DFT results

[PBE] Ag (Fm-3m): elastic stiffness coefficient c44 = 41.24 GPa, νH = 0.364, longitudinal sound velocity vl (polycrystalline) = 3.567 km/s, transverse sound velocity vt of the polycrystalline aggregate = 1.647 km/s, Debye temperature from elastic constants = 211.4 K; vs observed: C44 45.3 GPa (single crystal, 298 K), Poisson's ratio 0.38 (298 K), longitudinal speed of sound 3.6 km/s (isotropic), transverse speed of sound 1.59 km/s (polycrystal, 293 K), Debye temperature 225 K (compiled low-temperature limit)
[MACE-MPA-0 (machine-learned potential)] Ba2SrHf3O9 (P-3m1): elastic stiffness coefficient c44 = 103.1 GPa, νH = 0.249, longitudinal sound velocity vl (polycrystalline) = 6.077 km/s, transverse sound velocity vt of the polycrystalline aggregate = 3.514 km/s, Debye temperature from elastic constants = 474.6 K
[PET-MAD-S 1.6 (machine-learned potential)] HfSi₅N₈ (I-4): elastic stiffness coefficient c44 = 138.6 GPa
[SevenNet-0 (machine-learned potential)] RuNi₃Si₄ (R3): elastic stiffness coefficient c44 = 33.92 GPa, νH = 0.410, longitudinal sound velocity vl (polycrystalline) = 5.742 km/s, transverse sound velocity vt of the polycrystalline aggregate = 2.247 km/s, Debye temperature from elastic constants = 331.8 K
[PBEsol] wurtzite CdO (P6₃mc): elastic stiffness coefficient c44 = 17.68 GPa, νH = 0.427, longitudinal sound velocity vl (polycrystalline) = 4.343 km/s, transverse sound velocity vt of the polycrystalline aggregate = 1.552 km/s, Debye temperature from elastic constants = 208.1 K; vs observed: CdO (cubic, Fm-3m): Debye temperature 415 K
[SevenNet-l3i5 (machine-learned potential)] GaIn₂AlO₆ (R3): elastic stiffness coefficient c44 = 70.18 GPa, νH = 0.313, longitudinal sound velocity vl (polycrystalline) = 6.730 km/s, transverse sound velocity vt of the polycrystalline aggregate = 3.514 km/s, Debye temperature from elastic constants = 522.9 K
[PET-OMat-S (machine-learned potential)] TiSi₄C₅ (P3m1): elastic stiffness coefficient c44 = 56.31 GPa
[MACE-MPA-0 (machine-learned potential)] Al3SbAs2 (P3m1): elastic stiffness coefficient c44 = 26.17 GPa
[MACE-MPA-0 (machine-learned potential)] FeIr₆Pt (P4/mmm): elastic stiffness coefficient c44 = 207.4 GPa
[MACE-MPA-0 (machine-learned potential)] Ta₃Ni₃Ge₂Si (P-6): elastic stiffness coefficient c44 = 134.7 GPa
[PET-OMAD-S (machine-learned potential)] Sn2GeSi7 (R3m): elastic stiffness coefficient c44 = 29.61 GPa, νH = 0.286, empirical-model Hv = 5.308 GPa, longitudinal sound velocity vl (polycrystalline) = 5.651 km/s, transverse sound velocity vt of the polycrystalline aggregate = 3.091 km/s, Debye temperature from elastic constants = 361.5 K
[PBE] MgCd₃ (Pm-3m): elastic stiffness coefficient c44 = 5.30 GPa, νH = 0.414, longitudinal sound velocity vl (polycrystalline) = 2.834 km/s, transverse sound velocity vt of the polycrystalline aggregate = 1.088 km/s, Debye temperature from elastic constants = 129.8 K
[revPBE+D3(BJ)] CsCl-type LaAg (Pm-3m): elastic stiffness coefficient c44 = 27.88 GPa, νH = 0.401, longitudinal sound velocity vl (polycrystalline) = 3.031 km/s, transverse sound velocity vt of the polycrystalline aggregate = 1.231 km/s, Debye temperature from elastic constants = 139.4 K; vs observed: C44 20.9 GPa (270 K, elastic constant measurement), Debye temperature 125 K (cubic, calorimetric)
[PBE+D3(BJ)] Te-I: elastic stiffness coefficient c44 = 47.12 GPa, νH = 0.231, longitudinal sound velocity vl (polycrystalline) = 3.210 km/s, transverse sound velocity vt of the polycrystalline aggregate = 1.898 km/s, Debye temperature from elastic constants = 197.0 K; vs observed: C44 30.94 GPa (single crystal), Poisson's ratio 0.33 (hexagonal), longitudinal speed of sound 2610 m/s, transverse speed of sound 1.41 km/s (polycrystal, 98% dense, ultrasonic pulse-echo), Debye temperature 153 K (trigonal)
[PBEsol] CuAu-ordered InGaSb₂ (remark: doubtful): elastic stiffness coefficient c44 = 31.38 GPa, νH = 0.293, empirical-model Hv = 3.481 GPa, longitudinal sound velocity vl (polycrystalline) = 3.727 km/s, transverse sound velocity vt of the polycrystalline aggregate = 2.017 km/s, Debye temperature from elastic constants = 212.5 K
[PET-OMat-S (machine-learned potential)] GaVC2 (P63mc): elastic stiffness coefficient c44 = 33.92 GPa, νH = 0.355, longitudinal sound velocity vl (polycrystalline) = 6.714 km/s, transverse sound velocity vt of the polycrystalline aggregate = 3.187 km/s, Debye temperature from elastic constants = 462.9 K